Calculations on In2SSe [P-3m1] with PET-MAD-S 1.6+D3(BJ) (machine-learned potential) yield a lowest optical phonon frequency at Γ (imaginary shown as negative) of 20.44 cm^-1.

Calculations on half-Heusler HfPtGe [F-43m] with r2SCAN meta-GGA yield an electron band mass of 1.01 mₑ.

With AM05, we obtain for Cl3Li2N3NaSc3 [Cm] (-1.2% (010) biaxial strain) a calculated band gap of 3.48 eV.

With MACE-MPA-0 (machine-learned potential), we obtain for hexagonal close-packed zinc a V/N of 15.2 Å3/atom. Experimentally, it has a volume of 15.21 Å³/atom (diffraction).

With DFT (PBEsol), we obtain for Hf3N4 (hafnium(IV) nitride) [I-43d] (remark: doubtful; without LO-TO splitting) a highest-frequency Γ mode without LO–TO splitting of 789 cm^-1.

Calculations on CaS2Se2Sn3 [P4/mmm] (-2% (001) biaxial strain) with r2SCAN meta-GGA yield a V/N of 24.8 Å3/atom.

Calculations on N2TiW [P-6m2] with DFT (PBEsol) yield a V/N of 9.8 Å3/atom.

With r2SCAN meta-GGA, we obtain for CuSn3Zr5 [P6_3/mcm] (+3% uniaxial deformation along [0001], cell otherwise fixed) a ⟨d_NN⟩ of 2.866 Å, a shortest Zr–neighbor distance in the first coordination shell of 2.714 Å and a d_max from Zr to its first coordination shell of 3.221 Å.

Calculations on Hg3SSeTe [P3m1] (+0.8% (0001) biaxial strain) with DFT (PBE) yield a V/N of 31.8 Å3/atom.

With MACE-MPA-0 (machine-learned potential), we obtain for YbH2 (ytterbium dihydride) [Pnma] (under uniaxial strain of +1% in the [100] direction) a V/N of 11.3 Å3/atom. In the lab, unstrained YbH2 (Pnma) shows a volume of 11.78 Å³/atom (diffraction).

Calculations on AgFe3Ni2Pt6 [C2/m] (+1.2% (010) biaxial strain) with DFT (PBE) yield a d_max from Ni to its first coordination shell of 2.831 Å and a (010) out-of-plane strain of -0.899 %.

Calculations on TiSiO4 [Cmmm] (on the lattice of GeSiO4) with DFT (PBEsol) yield a calculated band gap of 1.08 eV.

Calculations on beta-quartz silica with DFT (PBEsol) (remark: doubtful) yield a hole eff. mass (directional harmonic avg.) of 2.812 mₑ.

With revPBE, we obtain for AlB2InN4 [P3m1] (remark: doubtful: the gap is so narrow that the bands may be crossed or inverted) a calculated band gap of 0.09 eV.

Calculations on Fe4NiO8Zn [R3m] with SevenNet-0 (machine-learned potential) yield a V/N of 11.0 Å3/atom.

Calculations on SnSi3Ge4 [P3m1] (+3.6% biaxial strain in the (0001) plane, other dimensions held) with GFN1-xTB (tight binding) yield a total energy per atom referenced to zero strain of 28.26 meV/atom and an avg. in-plane stress (+ = tension) of 4.573 GPa.

With DFT-LDA, we obtain for BiGeSbTe4 [R-3m] (under uniaxial strain of -1% in the [1-100] direction) an electron band mass of 0.10 mₑ.

Calculations on a two-dimensional (2D) nanosheet of TaTe2 (tantalum ditelluride) with DFT (PBE) yield a density of states N(E) averaged over approximately E_F ± 0.2 eV of 1.000 states/eV per atom.

With PET-OMat-S (machine-learned potential), we obtain for Cd2Mn3O8 [C2/m] (-1.5% (010) biaxial strain) a total energy per atom referenced to zero strain of 4.229 meV/atom and an avg. in-plane stress (+ = tension) of -3.838 GPa.

Calculations on wurtzite aluminum antimonide (ε_biax = +2% in the (10-10) plane, all other strains zero) with HSE06@PBE yield a calculated band gap of 1.40 eV. In experiments on unstrained AlSb (zincblende, F-43m), the band gap is 1.63 eV.

Calculations on InTe (indium monotelluride) [Fm-3m] (under 1 GPa pressure) with revTPSS yield a density of states N(E) averaged over approximately E_F ± 0.2 eV of 0.458 states/eV per atom.

With DFT (PBE), we obtain for β-N2SZr2 (shear strain of +2.25% between the [1-100] and [11-20] directions) a hole eff. mass (directional harmonic avg.) of 0.477 mₑ.

With DFT (PBEsol), we obtain for CuZr [Cm] (+0.8% uniaxial strain along [100]) a density of states N(E) averaged over approximately E_F ± 0.2 eV of 0.987 states/eV per atom, a total energy per atom referenced to zero strain of 0.208 meV/atom and a uniaxial stress (tension positive) of 0.530 GPa.

With r2SCAN meta-GGA, we obtain for GaN2Y [Cm] a hole eff. mass (directional harmonic avg.) of 1.816 mₑ.